First-principles data

HISS run on tetragonal Cr5B3 in I4/mcm, No. 140, +0.75% isotropic strain within the (001) plane finished: V/N = 9 Å³ per atom; vs expt.: unstrained Cr5B3 (I4/mcm): volume = 9.91 Å³/atom (diffraction)
HSE run on monoclinic InZnGeAs3 in Cm, No. 8 (remark: doubtful) finished: calculated E_gap = 0.3 eV